Ca26MnO27 in Fm-3m by r2SCAN0 (remark: the magnetic order is undecided) → largest atomic magnetic moment 4.42 μB, saturation magnetization 0.08 T
In7VAs8S32 in I-4, No. 82 by r2SCAN+rVV10 (remark: the magnetic order is undecided) → largest atomic magnetic moment 1.56 μB, saturation magnetization 0.02 T, lowest energy among non-FM spin configurations, referenced to FM 0.0 meV per magnetic atom
MoOF3 in Cmcm, No. 63 by HSE06+D3 (remark: the magnetic order is undecided) → largest atomic magnetic moment 0.46 μB, saturation magnetization 0.00 T
La10Pb3Sb3 in P-62m, No. 189 by r2SCAN+rVV10 → largest atomic magnetic moment 0.42 μB, saturation magnetization 0.13 T, Fermi-level spin polarization magnitude 11 %, lowest energy among non-FM spin configurations, referenced to FM 16 meV per magnetic atom
MgCo7Pd24 in Pm-3m, No. 221 by DFT (r2SCAN) → largest atomic magnetic moment 2.31 μB, saturation magnetization 0.57 T, Fermi-level spin polarization magnitude 66 %, lowest energy among non-FM spin configurations, referenced to FM 21 meV per magnetic atom
Th5Bi3 in P63/mcm by r2SCAN+rVV10 (remark: the magnetic order is undecided) → largest atomic magnetic moment 0.14 μB, saturation magnetization 0.06 T, Fermi-level spin polarization magnitude 30 %, lowest energy among non-FM spin configurations, referenced to FM 3 meV per magnetic atom
VO in Pmmn, No. 59 by hybrid DFT (HSE06) → largest atomic magnetic moment 2.16 μB, saturation magnetization 0.00 T, lowest energy among non-FM spin configurations, referenced to FM -358 meV per magnetic atom
Li4Cu3Mn3Sn2O16 in Cm by r2SCAN+U → largest atomic magnetic moment 2.63 μB, saturation magnetization 0.25 T, lowest energy among non-FM spin configurations, referenced to FM -24 meV per magnetic atom
NiAsO3 in P1 by hybrid DFT (HSE06) → largest atomic magnetic moment 1.72 μB, saturation magnetization 0.00 T, lowest energy among non-FM spin configurations, referenced to FM -6 meV per magnetic atom
Ru2Be2Ga in P4/mbm, No. 127 by DFT (r2SCAN) → largest atomic magnetic moment 0.36 μB, saturation magnetization 0.00 T, Fermi-level spin polarization magnitude 0.00 %, lowest energy among non-FM spin configurations, referenced to FM -9 meV per magnetic atom
La4CuO7 in C2/m, No. 12 by r2SCAN+rVV10 → largest atomic magnetic moment 0.44 μB, saturation magnetization 0.00 T, lowest energy among non-FM spin configurations, referenced to FM -63 meV per magnetic atom
Li3Mn(IO3)6 in P-1, No. 2 by DFT (r2SCAN) → largest atomic magnetic moment 3.27 μB, saturation magnetization 0.00 T, lowest energy among non-FM spin configurations, referenced to FM -2 meV per magnetic atom
ZrFe3Ge2 in Pnma, No. 62 by DFT (r2SCAN) (remark: the magnetic order is undecided) → largest atomic magnetic moment 2.78 μB, saturation magnetization 0.00 T, Fermi-level spin polarization magnitude 0.00 %, lowest energy among non-FM spin configurations, referenced to FM -3 meV per magnetic atom
LaFe2AsN in Cmcm by DFT (r2SCAN) → largest atomic magnetic moment 2.60 μB, saturation magnetization 0.00 T, Fermi-level spin polarization magnitude 0.00 %, lowest energy among non-FM spin configurations, referenced to FM -99 meV per magnetic atom; vs expt.: ordered moment 1.7 μB (for Fe, neutron powder diffraction at 300 K)
Cr3Ir7 in C2/m, No. 12 by DFT (r2SCAN) → largest atomic magnetic moment 2.54 μB, saturation magnetization 0.00 T, Fermi-level spin polarization magnitude 0.00 %, lowest energy among non-FM spin configurations, referenced to FM -86 meV per magnetic atom
Ca24Ru5WO36 in P-1, No. 2 by DFT (r2SCAN) (remark: the magnetic order is undecided) → largest atomic magnetic moment 1.09 μB, saturation magnetization 0.11 T, lowest energy among non-FM spin configurations, referenced to FM 1 meV per magnetic atom